DFT results

AlCNbZr(11-20) in #164, 8.0 Å thick layer | DFT-HSE06 (remark: doubtful: it includes the strain energy of another functional's geometry) | specific surface energy: 2.4 J/m^2
Cd<sub>2</sub>Hg<sub>2</sub>S<sub>2</sub>SeTe in #8 | Stillinger-Weber (force field) | energy of mixing ΔE<sub>mix</sub> (reference states: Cd<sub>2</sub>Hg<sub>2</sub>SeTe<sub>3</sub> and Cd<sub>2</sub>Hg<sub>2</sub>SeS<sub>3</sub>, both in space group P3m1): 9.345 meV/atom
U2AsN2 in P-3m1 | mBEEF | electronic density of states near the Fermi level (within about 0.4 eV): 1.433 states/eV per atom | spin polarisation in the vicinity of the Fermi level: 93.90 % | maximum spin magnetic moment on a single atom: 1.563 Bohr magnetons; vs observed: ordered moment = 1.6 μB (for U, 4 K, neutron diffraction)
BeCd4Se5 in I-4, As substituting for Se (next to 4 Cd), 1 in 15 | DFT-PBEsol (remark: doubtful: the moment doesn't fit the electron count, so bands are partly filled on this k-mesh) | total spin magnetic moment of the cell: 0.776 Bohr magnetons | maximum spin magnetic moment on a single atom: 0.172 Bohr magnetons
Li4Ba2As3P in Amm2 | DFT-PBEsol | volume: 21 Å3/atom
La6Al2O in Fm-3m, neutral Al-on-La antisite, 36-atom cell, from the pure elements | DFT-HSE06 (remark: doubtful: it includes the strain energy of another functional's geometry) | defect formation energy: 0.4 eV
Al<sub>3</sub>AsInSb<sub>3</sub> in #8 | DFT (LDA) | conduction-band effective mass: 0.07 m_e
GeSbScTe<sub>4</sub> in #8 | MACE-MPA-0 (machine-learned potential) | ΔE<sub>f</sub>: -0.4 eV/atom